First-principles data

At the r2SCAN-L level, Ba₂GeSe₄ (space group P2₁/m) shows a volume of 31 Å³ per atom. As measured, it has a volume of 30.72 Å³/atom (diffraction).

At the r²SCAN level, Br₆CdKSb (space group P312) shows a volume of 36 Å³ per atom.

At the HSE06 level, Rh2NiGe (space group P4/mmm) shows a volume of 13 Å³ per atom.

According to Stillinger-Weber (force field), CdSSe₂TeZn₃ (space group P1) (uniaxial strain ε = +1.6% along [001]) has a volume of 25 Å³ per atom.